Computed values

Fe3Co2Ni (Cmmm), +1.5% biaxial strain in the (010) plane; GGA-PBE; cell volume per atom: 11.7 Å^3/atom
Ba2ZrPbO6 (Fm-3m, no. 225); optB88-vdW (remark: doubtful: it includes the strain energy of another functional's geometry); enthalpy of formation: -2.93 eV/atom
ZrWN2 (R-3m); PET-OMat-S (machine-learned potential); cell volume per atom: 11.1 Å^3/atom
Ni (Fm-3m), spins ferromagnetic; AM05; D(E) averaged from about 0.4 eV below to about 0.4 eV above EF: 1.488 states/eV per atom; spin polarization near the Fermi level: -68.98 %; largest on-site spin moment: 0.680 μB [expt.: Ni (fcc, Fm-3m): ordered moment = 0.6 μB (for Ni, 0 K, neutron diffraction)]
Hg3SeTe2 (P3m1, no. 156); r²SCAN; enthalpy of formation: -0.19 eV/atom
Fe4Pd (I4/mmm, no. 139); GGA-PBE; mass per unit volume: 8.644 g/cm^3; average nearest-neighbor distance: 2.509 angstrom; a: 2.887 angstrom; length of lattice vector c: 15.20 angstrom; ⟨dNN⟩ (Pd site, 12-fold coordination): 2.729 angstrom
Pb2ZrTiO6 (P21/c); GGA-PBE (remark: doubtful); conduction-band effective mass: 0.71 m₀
MnFePd3Pt3 (Amm2, no. 38), at the lattice parameters of MnFePd3Ni3; LDA; D(E) averaged from about 0.2 eV below to about 0.2 eV above EF: 0.922 states/eV per atom; spin polarization near the Fermi level: -7.38 %; largest on-site spin moment: 3.350 μB
ZrSi2Ge3 (P3m1); PET-OMat-S (machine-learned potential) (remark: without LO-TO splitting); highest optical phonon frequency at Γ: 360 cm-1
MnV2O6 (manganese(II) metavanadate) (C2/c, no. 15); r²SCAN; net spin moment: 0.56 μB/atom
ordered W0.5Mo0.5S0.25Se1.75 (Pm, no. 6), +4.5% (001) biaxial strain; HSE06@PBE; computed band gap Eg: 0.87 eV
cubic perovskite caesium cadmium fluoride (Pm-3m, no. 221); HSE06; computed band gap Eg: 5.16 eV
WPCl, free-standing 2D crystal, under an in-plane biaxial strain of +4%; GGA-PBEsol; average nearest-neighbor distance: 2.468 angstrom; distance between the outermost atomic planes: 3.237 angstrom; minimum distance from Cl to its nearest neighbors: 2.485 angstrom; distance from chlorine to the furthest atom in its first coordination sphere: 2.485 angstrom
CdZn3O4 (P-43m); LDA (remark: doubtful: the gap is so narrow that the bands may be inverted); hole conductivity effective mass (directional harmonic mean): 0.178 m₀
cubic Laves phase CaPd2; GGA-PBE; lowest optical-branch frequency at the BZ center (negative for an imaginary mode): 64.38 cm-1
ordered Sn0.25Ge0.625Si0.125 (I-42m, no. 121), (001) biaxial strain, ε∥ = +2%, ε⊥ = 0; GFN1-xTB (tight binding); strain energy per atom: 9.438 meV atom⁻¹; direction-averaged in-plane stress σip (positive for tension): 2.828 GPa
HfMn3Fe3SiGe5 (P2, no. 3), +0.8% (100) biaxial strain; GGA-PBEsol; net spin moment: 0.74 μB/atom
BaO (baria) (P4/nmm, no. 129); LDA; hole conductivity effective mass (directional harmonic mean): 1.550 m₀
α-rhombohedral elemental boron; PET-MAD-S 1.6 (machine-learned potential); cell volume per atom: 7.1 Å^3/atom [expt.: volume = 7.32 Å³/atom (diffraction)]
AgHf2Sb3 (P-4m2, no. 115); GGA-PBE; cell volume per atom: 23.1 Å^3/atom
MgS (magnesium monosulfide) (F-43m, no. 216); GGA-PBEsol; static k value: 6.7 [expt.: MgS (rock salt, Fm-3m): static permittivity = 11]
WMoIrPt (Pmm2, no. 25), +2% uniaxial deformation along [001], cell otherwise fixed; r²SCAN; computed band gap Eg: 0.00 eV
RuCoNi3Al5 (Amm2, no. 38), uniaxial [010] strain of +3%; GGA-PBE; cell volume per atom: 12.5 Å^3/atom
In3GaN4 (P63mc); GGA-PBE (remark: doubtful: the gap is so narrow that the bands may be crossed or inverted); computed min. direct gap: 0.018 eV
KH2PO3S (Cm, no. 8), (100) biaxial strain, ε∥ = +3%, ε⊥ = 0; GGA-PBEsol; computed band gap Eg: 4.44 eV
ordered Mg0.2Cd0.8S0.6Se0.4 (Cm, no. 8); SevenNet-0 (machine-learned potential); G_VRH: 24.58 GPa; polycrystalline Young's modulus (Hill): 65.40 GPa; isotropic Poisson ratio (VRH): 0.331; isotropic aggregate VP: 4.158 km s⁻¹; transverse sound velocity vt of the polycrystalline aggregate: 2.092 km s⁻¹; Debye temperature ΘD from the average sound velocity: 251.1 K
ordered ZnSn0.25Ge0.25Si0.5N2 (P1, no. 1); HSE06@PBE; computed min. direct gap: 3.317 eV
In4NPAs2 (Pm, no. 6), ordered Pm structure with 62% unlike-atom pairs; SCAN; computed band gap Eg: 0.00 eV
ordered Ge0.1875Si0.8125 (Cm, no. 8), (001) biaxial strain, ε∥ = +1.6%, ε⊥ = 0; GLLB-SC; hole conductivity effective mass (directional harmonic mean): 0.206 m₀
B3 aluminum monophosphide, uniaxial [110] strain of -1.6%; r²SCAN (remark: without LO-TO splitting); highest optical phonon frequency at Γ: 445 cm-1 [expt.: unstrained AlP (sphalerite, F-43m): zone-centre TO phonon = 439 cm⁻¹ (298 K)]
B2NP (P3m1, no. 156); LDA; G_VRH: 204.5 GPa; polycrystalline Young's modulus (Hill): 472.7 GPa; elastic stiffness c11: 491.0 GPa; elastic stiffness c12: 88.54 GPa; elastic stiffness c13: 58.27 GPa
ScCuOTe (Pmm2, no. 25), +2% (001) biaxial strain; GGA-PBE; strain energy per atom: 8.525 meV atom⁻¹; direction-averaged in-plane stress σip (positive for tension): 3.568 GPa